First-principles data

Task: estimate the DFT (PBE) result for rutile germania (P4₂/mnm, tetragonal).
Answer: computed band gap 1.54 eV
In experiments on it, the band gap is 4.68 eV (rutile, 10 K, optical absorption).

Q: What does PBE0@PBE give for a (112̄0) slab of yttrium orthoaluminate (YAlO₃) (R3̄c, rhombohedral) (5.3 Å thick)?
A: The computed band gap is 6.28 eV.

Q: What does DFT (PBEsol) give for a (100) slab of ordered Hf₀.₅Zr₀.₅Au₂ (C2/m, monoclinic) (17.4 Å thick)?
A: The computed band gap is 0.00 eV.

Task: estimate the DFT (PBEsol) result for Fe₄SbAs₃S₄ (P1, triclinic).
Answer: computed band gap 0.70 eV

Task: estimate the HSE06@PBE result for a (100) slab of Si₂CN₄ (Aea2, orthorhombic) (8.3 Å thick).
Answer: computed band gap 5.04 eV

Q: What does HSE06@PBE give for rock-salt lithium chloride (Fm3̄m, cubic)?
A: The computed band gap is 7.87 eV.
Measurements on it find a band gap of 9.4 eV (NaCl structure).

Q: What does DFT (LDA) give for a (110) film of silica (SiO₂) (roughly 12 Å in thickness, outermost O sites occupied by S)?
A: The computed band gap is 2.96 eV.

Q: What does hybrid DFT (HSE06) give for cubic BaTiO3 (Pm-3m)?
A: The computed band gap is 3.09 eV.
In the lab, it shows a band gap of 3.41 eV (thermal gap from high-temperature equilibrium conductivity (above 600 C), conductivity minimum vs PO2).

Task: estimate the DFT (PBEsol) result for a (110) film of CoNiAl₂ (film thickness ~10 Å).
Answer: computed band gap 0.00 eV

Q: What does DFT (PBEsol) give for Cs₂KCrF₆ (Fm3̄m, cubic)?
A: The computed band gap is 2.32 eV.

Task: estimate the DFT (PBEsol) result for ordered Mg₀.₂₅Cd₀.₇₅Cu₂ (P4̄m2, tetragonal).
Answer: computed band gap 0.00 eV

Task: estimate the HSE06@PBE result for a (100) slab of Ga₃PAs₂ (Pmn2₁, orthorhombic) (4.0 Å thick).
Answer: computed band gap 2.33 eV

Q: What does DFT (PBEsol) give for Nb4P4SeS3 (C2)?
A: The computed band gap is 0.00 eV.

Task: estimate the DFT (PBEsol) result for HfGe2SiO8 (Pm).
Answer: computed band gap 1.83 eV

Q: What does DFT (PBE) give for a (100) slab of aluminium phosphate (AlPO₄) (I4̄, tetragonal) (10.1 Å thick)?
A: The computed band gap is 3.91 eV.
Measurements on bulk AlPO4 (phase not stated) find an optical gap of 8.1 eV.

Q: What does DFT (PBE) give for a (0001) slab of corundum-type indium(III) oxide (12.3 Å thick)?
A: The computed band gap is 1.22 eV.
When bulk In2O3 (corundum (α), R-3c) is measured, the optical gap is 3.7 eV.